Computed values

Sn2Si3Ge5 (R3m); GGA-PBEsol; B_0: 65 GPa
Zn3S2Te (I-4m2, tetragonal); Stillinger-Weber (force field); atomic volume: 22.8 Å^3/atom
ScCdNi4 (F-43m, cubic), +2% uniaxial strain parallel to [001]; GGA-PBEsol; density of states within about 0.2 eV of the Fermi energy: 0.697 states/eV per atom; strain energy per atom: 2.724 meV per atom; uniaxial tensile stress (negative in compression): 3.339 GPa
rock-salt PbSe (Fm-3m, cubic), biaxial ε_∥ = -2.4%, (110) plane; DFT-LDA (remark: without LO-TO splitting); highest phonon wavenumber at q = 0 (without LO–TO splitting): 86 cm⁻¹; vs lab value: unstrained PbSe (NaCl type, Fm-3m): zone-centre TO phonon = 44 cm⁻¹ (77 K)
Ce2N2Te (P-3m1, trigonal); WC; directionally averaged hole effective mass (harmonic mean): 0.963 mₑ
FeSi (Pm-3m, cubic), under 12 GPa pressure; GGA-PBEsol; B_0: 314 GPa; vs lab value: FeSi (Pm-3m): bulk modulus = 225 GPa (powder, experimental equation of state to 67 GPa)
ordered Mg0.5Zn0.5Se (I-42d, tetragonal); r²SCAN; directionally averaged hole effective mass (harmonic mean): 0.420 mₑ
cubic BAs (F-43m), +1.6% uniaxial strain along [110]; GGA-PBEsol (remark: without LO-TO splitting); highest phonon wavenumber at q = 0 (without LO–TO splitting): 690 cm⁻¹; vs lab value: unstrained BAs (zinc blende, F-43m): highest zone-centre phonon = 698 cm⁻¹ (single crystal, 294 K, Raman spectroscopy)
ScHfAl4 (F-43m); DFT-LDA (remark: doubtful: it includes the strain energy of another functional's geometry); formation enthalpy: -0.48 eV per atom
In2IClBr4 (P1); r2SCAN+D3(BJ); atomic volume: 32.4 Å^3/atom
Na2LaBiTeS3 (Pm), +1% uniaxial strain along [001]; GW (G0W0 from r2SCAN); theoretical min. direct gap: 2.966 eV
Si4C3Ge (Pmm2, orthorhombic), under 6 GPa pressure; SevenNet-0 (machine-learned potential); atomic volume: 12.1 Å^3/atom
BiSb (R3m, rhombohedral); DFT-LDA; highest Γ-point phonon frequency of the simulation cell: 132.0 cm⁻¹
ZnGa2Te2Se2 (C2, monoclinic); rSCAN; directionally averaged hole effective mass (harmonic mean): 0.269 mₑ
C38-type MnAlGe, under 10 GPa pressure; r2SCAN+rVV10; atomic volume: 13.7 Å^3/atom; vs lab value: MnAlGe (P4/nmm) at ambient pressure: volume = 15.15 Å³/atom (diffraction)
ordered Cs0.5K0.5HS (Pm, monoclinic); r²SCAN (remark: without LO-TO splitting); highest phonon wavenumber at q = 0 (without LO–TO splitting): 2659 cm⁻¹